Computed values

| compound | space group | case | method | remark | cell volume per atom [Å^3/atom] | lab value |
|---|---|---|---|---|---|---|
| monoclinic AsIn5NP3 | Cc | Cc-type order, 42% pairs of dissimilar atoms | GFN1-xTB (tight binding) | - | 25 | - |
| rhombohedral Pb4S5Sb2Te2 | R-3m | uniaxial strain ∥ [1-100]: -1.6% | rev-vdW-DF2 | - | 28 | - |
| rhombohedral CoIrO6Sr3 | R-3c | (0001) in-plane biaxial strain of +4.5% | CHGNet 0.3.0 (machine-learned potential) | - | 15 | - |
| monoclinic O4Sn3Sr | Cm | - | r²SCAN+rVV10 | - | 17 | - |
| tetragonal Ca2O6TaTi | I4/m | - | PBE | - | 12 | - |
| Li2BiNbO6 | R-3 | at 2 GPa | r²SCAN | - | 11 | - |
| monoclinic MoO5Zr | Pm | - | CHGNet 0.3.0+D3(BJ) (machine-learned potential) | - | 14 | - |
| FeNiB2 | Amm2 | -2% uniaxial strain along [010] | PBEsol | - | 8 | - |
| trigonal Al6OZr10 | P-31m | - | PBE | - | 19 | - |
| hexagonal FeI3O9 | P63 | uniaxial strain ∥ [0001]: +1.6% | PBE | not the ground state | 16 | - |
| tetragonal HfO4Zr | I41/a | uniaxial strain ∥ [001]: +1.2% | PBEsol | - | 11 | - |
| tetragonal CaIPSr | P4/mmm | - | WC | - | 30 | - |
| ScAlN2 | P4/mmm | +0.8% biaxial strain in the (110) plane | LDA | - | 10 | - |
| trigonal ClPZr | P3m1 | (0001) in-plane biaxial strain of +1.2% | PBE+D3(BJ) | - | 23 | - |
| trigonal Mo2S3Se | P3m1 | uniaxial strain ∥ [1-100]: +1.2% | PBE+D3(BJ) | - | 18 | - |
| HgTe | P6422 | - | Stillinger-Weber (force field) | - | 31 | HgTe (F-43m): volume 33.50 Å³/atom (diffraction) |
| La2Sb2TeSe | P21/m | at 3 GPa | CHGNet 0.3.0 (machine-learned potential) | - | 29 | - |
| tetragonal LaNbO4 | I41/a | (001) in-plane biaxial strain of +1% | PBE | - | 15 | unstrained LaNbO4 (C2/c): volume 13.95 Å³/atom (diffraction) |
| tetragonal HfO6Sn2Ti | I4mm | - | PBEsol | - | 13 | - |
| monoclinic Co3IrRu2Ta2 | C2/m | - | PET-MAD-S 1.6 (machine-learned potential) | - | 13 | - |
| trigonal AlBNSb | P3m1 | - | rVV10 | - | 16 | - |
| trigonal MoS2Se2Ta | P3m1 | (0001) in-plane biaxial strain of +1.5% | rev-vdW-DF2 | - | 21 | - |
| orthorhombic CaF4Mg | Cmmm | - | PBEsol | - | 13 | - |
| CrTaS4 | Cmmm | -1.5% uniaxial strain along [010] | PBEsol | - | 18 | - |
| orthorhombic NbO5Ta | Cmcm | - | PBE | - | 19 | - |
| brookite (O2Ti) | - | - | PET-OMAD-S (machine-learned potential) | - | 11 | volume 10.72 Å³/atom (diffraction) |
| cubic Cs2F6Si | Fm-3m | pressure: 5 GPa | CHGNet 0.3.0 (machine-learned potential) | - | 17 | Cs2F6Si (Fm-3m) at ambient pressure: volume 19.52 Å³/atom (diffraction) |
| CaCl2 | Fm-3m | +2% biaxial strain in the (001) plane | PBEsol | - | 25 | unstrained CaCl2 (Pnnm): volume 28.09 Å³/atom (diffraction) |
| tetragonal CuO3Sn2 | P4/nmm | - | rev-vdW-DF2 | - | 17 | - |
| tetragonal GeSi6Sn | P-42m | pressure: 2 GPa | SevenNet-0 (machine-learned potential) | - | 22 | - |
| trigonal SSe5Sn3 | P3m1 | (0001) in-plane biaxial strain of +2% | PBE+D3(BJ) | - | 25 | - |
| monoclinic HfO8Si2Ta | C2/m | (100) in-plane biaxial strain of -0.75% | r²SCAN+D3(BJ) | - | 12 | - |